First-principles data

LAK predicts that tetragonal Ba₂ZnTe₂F₂ [No. 115] (remark: doubtful: it includes the strain energy of another functional's geometry) has a ΔE_f of -2.57 eV atom⁻¹.
DFT (r2SCAN) gives orthorhombic VRuPtAu [No. 47] (-1.5% biaxial strain parallel to (100)) (remark: doubtful) an electronic DOS in a window of about ±0.2 eV centered on the Fermi energy of 0.760 states/eV per atom, an average band velocity magnitude at E_F of 3.293 10⁵ m/s, a spin polarization near the Fermi level of 73.97 %, a maximum local spin moment of 1.691 μ_B, an E_strain of 6.273 meV/atom and an avg. in-plane stress (+ = tension) of -4.720 GPa.
DFT (r2SCAN) predicts that triclinic RbCdYBr₅Cl [No. 1] has an average electron effective mass of 0.66 m0.
DFT (r2SCAN) predicts that monoclinic ordered Ge₀.₅Si₁.₅C₃ [No. 8] has an a-axis lattice constant of 16.78 angstrom, a lattice parameter b of 2.825 angstrom, a unit cell dimension c of 4.250 angstrom, a theoretical density of 3.892 g/cc, an average nearest-neighbour interatomic distance of 1.716 angstrom and a β (conventional cell) of 104.1 °.
DFT (PBEsol) predicts that monoclinic ordered SrMgAgSi₁.₅Ge₀.₅ [No. 5] has a theoretical E_g of 0.00 eV.
PET-MAD-S 1.6 (machine-learned potential) gives orthorhombic In₆P₃As₂Sb [No. 25] a modulus of rigidity (Hill average) of 26.02 GPa, an isotropic Young's modulus in the Voigt–Reuss–Hill (VRH) scheme of 67.83 GPa, a Poisson's ratio ν_H in the Hill approximation of 0.303, a Vickers hardness H_V from an empirical formula of 3.929 GPa, a polycrystalline longitudinal sound velocity of 4.210 km s⁻¹ and a polycrystalline transverse sound velocity of 2.236 km s⁻¹.
r²SCAN+rVV10 gives tetragonal Ni₂GeS₄ [No. 121] (remark: doubtful: a missing or small moment may come from starting with too little spin, or none) an electronic DOS in a window of about ±0.2 eV centered on the Fermi energy of 0.752 states/eV per atom.
MS-PBEl gives CsCl-type rhodium aluminide an average volume per atom of 13.3 Å³ per atom.
DFT (r2SCAN) gives triclinic Li₂MgSnSe₃S [No. 1] an average electron effective mass of 0.37 m0.
hybrid DFT (HSE06) predicts that Ba2Mg3Zn [R-3m] has a theoretical E_g of 0.00 eV.
SOGGA predicts that zinc-blende ZnSe (uniaxial strain ε = +3% along [001]) has a frequency of the lowest Γ-point optical mode (negative values denote imaginary frequencies) of 209.2 cm⁻¹.
rev-vdW-DF2 predicts that cubic YTiInGa [No. 216] (constrained to the YScInGa lattice) has an electronic DOS in a window of about ±0.2 eV centered on the Fermi energy of 1.182 states/eV per atom, an average band velocity magnitude at E_F of 2.533 10⁵ m/s, a spin polarization near the Fermi level of 47.66 % and a maximum local spin moment of 0.892 μ_B.
DFT (r2SCAN) predicts that tetragonal MgCoGa [No. 107] (constrained to the MgRuGa lattice) has an electronic DOS in a window of about ±0.2 eV centered on the Fermi energy of 0.612 states/eV per atom, an average band velocity magnitude at E_F of 3.651 10⁵ m/s, a spin polarization near the Fermi level of -38.29 % and a maximum local spin moment of 1.094 μ_B.
hybrid DFT (HSE06) predicts that tetragonal ordered GaAs₀.₂₅P₀.₂₅Sb₀.₅ [No. 82] has a highest zone-center phonon frequency of the computed cell of 345.5 cm⁻¹ and an E_mix (ref. Ga₂AsSb and Ga₂PSb, both I-42d) of 1.173 meV/atom.
DFT (PBEsol) gives tetragonal SrBaSi [No. 131] an average volume per atom of 38.3 Å³ per atom.
DFT (PBEsol) predicts that tetragonal ZnS (zinc(II) sulfide) [No. 136] has an average volume per atom of 20.2 Å³ per atom. In the lab, ZnS (4-layer polytype, P63mc) shows a volume of 19.81 Å³/atom (diffraction).